A sheet of 6R-PbI2 in R-3m (1 layer) was studied in PBE+D3(BJ), where its theoretical smallest direct gap equals 2.931 eV. Experiment gives PbI2 (P63mc) an optical gap of 2.58 eV (nanostructure, 3 layers, 3 nm, 4 K, exciton photoluminescence peak wavelength).